Simulation summary

With MACE-MPA-0 (machine-learned potential), we obtain for SrIrSi in P4/nmm (remark: doubtful: it relaxed to a cell whose proportions differ from the given one's by over 8%; without LO-TO splitting) a highest Γ-point phonon frequency of 314 cm-1. With PBEsol, we obtain for Lu$_2$SSeH$_2$ in P$\bar{3}$m1 a hole eff. mass (directional harmonic avg.) of 0.181 m₀, a G$_{VRH}$ of 79.89 GPa, a modulus of elasticity (Hill average) of 188.7 GPa, a C$_{11}$ of 206.0 GPa and a C$_{12}$ of 52.30 GPa. With PBEsol, we obtain for Ca4P2ClI in R-3m a m$_e$* of 0.45 m₀. Calculations on Mg$_3$AlB$_8$ in P6/mmm with r2SCAN yield a cell length a of 3.047 angstrom, a cell parameter along the c axis of 13.73 angstrom, a density ρ of 2.803 g cm⁻³ and a mean nearest-neighbour distance of 1.986 angstrom. Calculations on FrPtH$_2$ in Cmcm with OFR2 yield a heat of formation of -0.30 eV per atom. Calculations on TaV2 in Cmcm with SG4 yield a density of states N(E) averaged over approximately E$_F$ ± 0.2 eV of 1.605 states/eV per atom. With GW (G₀W₀@HSE06), we obtain for RbNaMgO2 in C2/c a calculated smallest direct gap of 5.464 eV. With PBEsol, we obtain for Cs$_2$PuCl$_6$ in P$\bar{3}$m1 a cell length a of 7.371 angstrom, a cell parameter along the c axis of 6.029 angstrom, a density ρ of 4.230 g cm⁻³, a mean nearest-neighbour distance of 2.816 angstrom and a ⟨d$_{NN}$⟩ for Cl of 2.570 angstrom. In experiments on it, a = 7.44, c = 6.04 Å (J1_13 type). Calculations on Ba2SiGeSe6 in C2 with WC (remark: doubtful) yield a hole eff. mass (directional harmonic avg.) of 0.996 m₀. With HLE17, we obtain for Sc$_2$CF$_2$ in P$\bar{3}$m1 a calculated smallest direct gap of 1.712 eV. With HSE06, we obtain for wurtzite MgO a calculated bandgap of 5.08 eV. Experimentally, MgO (rocksalt, Fm-3m) has a band gap of 7.5 eV (direct). Calculations on HfO$_2$ in P4$_2$/nmc with rev-vdW-DF2 yield a cell volume per atom of 11.0 Å3/atom. In the lab, HfO2 (P21/c) shows a volume of 11.53 Å³/atom (diffraction). Calculations on Ir$_2$RhCo$_2$ in Cmcm with PBEsol+SOC yield a density of states N(E) averaged over approximately E$_F$ ± 0.4 eV of 1.366 states/eV per atom, a largest on-site spin moment of 1.004 Bohr magnetons and a maximum absolute local orbital moment of 0.066 Bohr magnetons. With HSE06, we obtain for Pb$_2$Sn$_2$SeS$_2$Te in Cm a highest Gamma-point phonon wavenumber of the calculated cell of 195.7 cm-1 and a ΔE$_{mix}$ vs. Cm Pb$_2$Sn$_2$S$_3$Te and Cm Pb$_2$Sn$_2$Se$_3$Te of -1.044 meV/atom. With PBEsol, we obtain for MgAgCuIn in F$\bar{4}$3m a wavenumber of the lowest-lying optical phonon at the Brillouin zone centre (negative if imaginary) of 90.92 cm-1. Calculations on YScCuIn in F$\bar{4}$3m with PBEsol yield a cell volume per atom of 21.3 Å3/atom. Calculations on Cu$_2$HfP$_2$ in P$\bar{3}$m1 (at 2 GPa) with r²SCAN+rVV10 yield a density of states N(E) averaged over approximately E$_F$ ± 0.2 eV of 0.105 states/eV per atom. Calculations on InGaAlBN4 in I-4 with LDA (remark: doubtful: it includes the strain energy of another functional's geometry) yield a heat of formation of -0.78 eV per atom. Calculations on CoBi$_2$O$_6$ in P$\bar{3}$1m with HSE06 (remark: doubtful) yield a calculated bandgap of 1.03 eV. With r²SCAN+rVV10, we obtain for RaSrBr$_4$ in R$\bar{3}$m (remark: doubtful: it includes the strain energy of another functional's geometry) a heat of formation of -2.64 eV per atom. With PET-OMAD-S+D3(BJ) (machine-learned potential), we obtain for Mg$_4$Cd$_2$Te$_3$S$_3$ in P1 a cell volume per atom of 27.0 Å3/atom. Calculations on Mg$_3$Sc$_4$Ru in P4/mmm with r2SCAN yield a density of states N(E) averaged over approximately E$_F$ ± 0.2 eV of 0.636 states/eV per atom. Calculations on Sr3BSbO3 in P63/mmc with PBEsol yield a wavenumber of the lowest-lying optical phonon at the Brillouin zone centre (negative if imaginary) of 59.29 cm-1, an average electronic part of the relative permittivity of 5.291, a κ$_l$,avg (300 K) of 2.692 W/(m·K), a κ$_L$ perpendicular to c at 300 K of 2.697 W/(m·K), a c-axis lattice thermal conductivity at 300 K of 2.681 W/(m·K) and a directionally averaged lattice thermal conductivity at 300 K without isotope scattering of 2.725 W/(m·K). With DSH, we obtain for RbScGeCl6 in P312, trigonal (-0.75% biaxial strain in the (10-10) plane) a calculated smallest direct gap of 6.319 eV. With r2SCAN, we obtain for CdSiN$_2$ in I$\bar{4}$2d (at 2 GPa) a cell volume per atom of 11.7 Å3/atom. With rVV10, we obtain for AgH4MoNS4 in I-4 (remark: without LO-TO splitting) a highest Γ-point phonon frequency of 3238 cm-1. With r2SCAN, we obtain for Pd6Pt2Ag in Immm an avg. distance from Pd to its 12 NNs of 2.781 angstrom. Calculations on Mo$_2$CoB$_2$ in Immm (+0.5% biaxial strain in the (001) plane) with PBEsol yield a calculated bandgap of 0.00 eV. With PBEsol, we obtain for Ti$_6$N in P$\bar{3}$1m (+1.5% biaxial strain in the (0001) plane) a density of states N(E) averaged over approximately E$_F$ ± 0.2 eV of 0.908 states/eV per atom, a ΔE vs. the undeformed cell of 5.407 meV/atom and a direction-averaged in-plane stress σ$_{ip}$ (positive for tension) of 3.724 GPa. With r²SCAN+rVV10+SOC, we obtain for RbCdP in P6$_3$/mmc a hole eff. mass (directional harmonic avg.) of 0.135 m₀. Calculations on CoRuAg in I4mm with PBEsol yield a wavenumber of the lowest-lying optical phonon at the Brillouin zone centre (negative if imaginary) of 111.5 cm-1. With HSE06, we obtain for MoTaAlC in P6$_3$mc a calculated bandgap of 0.00 eV.